Calculated properties

According to PBEsol+DMFT at 600 K with a fixed double counting, paramagnetic, TiNb3N4 (Pm-3m) has a paramagnetic DMFT band gap of 0.0 eV, a DMFT mass enhancement of 1.14, a DMFT-calculated electronic heat capacity coefficient per f.u. of 10.1 mJ/(mol K²), a maximum DMFT instantaneous local moment √⟨m_z²⟩ of 1.59 Bohr magnetons and a maximum single-axis long-lived local moment of the paramagnetic phase from DMFT of 0.11 Bohr magnetons.

At the r²SCAN+rVV10 level, As3 Mn12 P1 Te6 (Cm) shows a net spin moment of 0.00 Bohr magnetons per atom.

At the r²SCAN+rVV10 level, Ga1 In1 Pb2 Te5 (I4/mmm) shows a net spin moment of 0.00 Bohr magnetons per atom.

In the lab, Mn7SiO12 (I41/acd) shows a formation enthalpy of -4261 kJ/mol (braunite, powder, 298.15 K, phase equilibrium with third-law analysis). According to r²SCAN+U, Mn7SiO12 (I41/acd) has an E_f of -2.23 eV/atom.

At the r2SCAN level, Ba2Mn2NiZn4Ge3As2 (I4/mmm) shows a mean atomic volume of 20.4 Å^3/atom.

According to r²SCAN+rVV10, a (10-16) slab of Ag1 As1 Mo1 S1 (P63mc) (remark: may be polar) has a surface energy σ of 1.32 J/m2.

According to r2SCAN, C5 Ta1 Tc4 W1 Zr4 (Pmmn) has an E_f of -0.60 eV/atom.

According to r²SCAN+rVV10, Pd5 Te4 (P21) has an E_f of -0.37 eV/atom.

At the r²SCAN+rVV10 level, Fe2 S7 Zr1 (Pmn21) shows a density of 4.19 g/cm3, an energy relative to the most stable decomposition products of 177 meV/atom and a cohesive energy per atom of 4.48 eV/atom.

According to r²SCAN+U, SrMnWO6 (P21/m) (remark: the magnetic order is undecided) has a net spin moment of 0.33 Bohr magnetons per atom.

According to r²SCAN+rVV10, Ag2 Co1 Ge2 Te5 (Pca21) has an E_f of -0.05 eV/atom.

According to r2SCAN, a (211) slab of Heusler Fe2VSi has a surface energy σ of 2.72 J/m2.

According to r2SCAN, Ba6 F36 H1 In6 Li6 N1 O1 (P1) has a density of 4.57 g/cm3, an energy relative to the most stable decomposition products of 130 meV/atom and a cohesive energy per atom of 4.48 eV/atom.

At the r²SCAN+rVV10 level, Fe1 Se2 (P-3m1) shows a net spin moment of 0.00 Bohr magnetons per atom.

At the r2SCAN level, Sn5 Sr1 Zn1 (Cc) shows an E_f of -0.20 eV/atom.

According to r2SCAN, B4 Fe8 Ho3 Mn3 (P6/mmm) has a mean atomic volume of 12.8 Å^3/atom.

At the r2SCAN level, CsCuGeS4 (P42/mnm) shows a density of 2.89 g/cm3, an energy relative to the most stable decomposition products of 67 meV/atom and a cohesive energy per atom of 3.53 eV/atom.

According to r2SCAN, monoclinic CoGe (C2/m) (without spin polarization) has a mean atomic volume of 13.0 Å^3/atom.

At the r2SCAN level, Ba2CuO2(BO3) (P21/m) (no spin) shows a mean atomic volume of 16.1 Å^3/atom.

According to r²SCAN+rVV10, Mg2 Mo1 Se6 Sn1 (P-1) has a net spin moment of 0.00 Bohr magnetons per atom.

At the HSE06 level, Cd2 Na6 O8 (R3m) shows a computed band gap E_g of 1.57 eV.

At the r2SCAN level, Sc6 Si1 (P-3m1) shows an E_f of -0.09 eV/atom.

According to r2SCAN, Ag2 Cs4 P1 S8 V1 (P1) has an E_f of -1.03 eV/atom.

According to r²SCAN+U, CoZrRuO6 (P2/m) has an E_f of -1.99 eV/atom.